Calculated properties

Sc3La3As2S (Cm, monoclinic) / AM05 (remark: doubtful: it includes the strain energy of another functional's geometry) / E_form: -1.05 eV atom⁻¹
CaLaPTe (R3m), (11-20) surface, 19.5 Å film / mBEEF / ionization potential (IP): 4.28 eV
CsCuS4 (P212121) / PBEsol / lattice parameter a: 5.166 angstrom / b lattice parameter: 8.740 angstrom / lattice parameter c: 13.53 angstrom [experiment: a = 5.25, b = 8.709, c = 13.45 Å (diffraction, on the paper's own axes)]
Sc5Bi4Se (I4/mmm), (100) surface, 8.3 Å film / MACE-MPA-0 (machine-learned potential) / E_surf: 0.76 J/m^2
Au2Nb (P6/mmm, hexagonal), substitutional Zn on the Au site, 1/18 substitution / PBEsol / DOS near EF (about ±0.4 eV): 0.440 states/eV per atom
Hf4ZrSe10 (C2/m) / PET-OMAD-S+D3(BJ) (machine-learned potential) / frequency of the lowest Γ-point optical mode (negative values denote imaginary frequencies): 57.29 cm⁻¹
FeNb3Ta2 (Cm, monoclinic) / PET-OMat-S (machine-learned potential) / bulk modulus: 188 GPa
SnNb3Hf3Si (R-3, rhombohedral) / MACE-MPA-0 (machine-learned potential) / E_form: -0.27 eV atom⁻¹
AlZn2Y4Mg (R-3m, rhombohedral), (10-10) surface, 5.9 Å thin film / r2SCAN / calculated energy band gap: 0.00 eV
La2Sc2Bi2P (I4/mmm), neutral P-on-Bi antisite, 35-atom cell, from the pure elements / PET-OMat-S (machine-learned potential) / defect formation enthalpy ΔHf: -0.04 eV
NbKO3 (Pm, monoclinic), substitutional Bi on the Nb site, 1/6 substitution / PBEsol / calculated maximum gap around the Fermi energy: 1.409 eV / calculated ε(lowest unoccupied) − ε(highest occupied): 1.409 eV
Sn2S3Te, two-dimensional (2D) nanosheet / r²SCAN+SOC (remark: doubtful) / ionization potential (IP): 5.86 eV
Sn2CuAuPd (P3m1, trigonal), (11-20) surface, 8.8 Å thin film / r²SCAN+SOC (remark: doubtful: it includes the strain energy of another functional's geometry) / E_surf: 0.73 J/m^2
In2CoZr3Hf3 (P-62m, hexagonal) / PET-OMat-S (machine-learned potential) / E_form: -0.23 eV atom⁻¹
K2BC3N3 (Fdd2), (010) surface, 13.3 Å film / HSE06 / calculated energy band gap: 3.19 eV
AuCuIn2Te4 (I-4), Pt substituting for Au, 1 in 5 / PBEsol / calculated ε(lowest unoccupied) − ε(highest occupied): 0.000 eV